Calculated properties

DFT (PBE) predicts that the (100) surface of BaS2 (Cmmm) (8.6 Å film) has an electron affinity of 2.42 eV. rev-vdW-DF2 predicts that a 2D sheet of monoclinic Al8Te2Se3S3 (Cm) (2-layer) (remark: doubtful) has an ionization potential of 5.30 eV. In the lab, Ga2O3 (C2/m) shows a volume of 10.44 Å³/atom (273 K, diffraction). PET-OMat-S (machine-learned potential) predicts that corundum-type gallium oxide has a volume of 10.1 Å³ per atom. PET-OMAD-S (machine-learned potential) predicts that the (100) surface of rutile WO2 (P42/mnm) (12.5 Å film) has a surface energy of 1.64 J/m². DFT (PBE) gives α-tungsten disilicide a density of states within about 0.4 eV of the Fermi level of 0.138 states/eV per atom. rSCAN predicts that a neutral vacancy on the germanium sublattice (next to 4 Si) in trigonal Si4Ge3Sn (P3m1) (32 atoms per supercell, pure elements as reference) (remark: doubtful: it includes the strain energy of another functional's geometry) has a formation energy of 3.48 eV. DFT (PBEsol) gives a thin (001)-oriented layer of ZnMg2 (approx. thickness 14 Å, Ag instead of the outermost Mg) a mean distance to the nearest neighbour of 2.719 Å, a height between the outermost atoms of 11.58 Å and a distance from a replaced site to the nearest atom of the rest of the film of 2.617 Å. PBE+rVV10L gives the (110) face of tetragonal AlInN2 (I-42d) (6.6 Å thick film) an electron affinity of 4.33 eV. DFT (PBEsol) gives Fe2Co2PdPtNi2 (R3m) a net magnetic moment of 1.38 μB per atom. RPBE predicts that the (010) face of monoclinic GeSi3 (P21/m) (film thickness: 5.8 Å, termination: H) has an ionization potential of 5.12 eV. r2SCAN meta-GGA predicts that the (11-20) face of NiAs-type chromium monotelluride (10.1 Å thick film) has a work function of 4.21 eV. DFT (PBE) predicts that the (10-10) face of NiAs-type NiBi (P63/mmc) (14.2 Å thick film) (remark: doubtful: it includes the strain energy of another functional's geometry) has a surface energy of 0.68 J/m².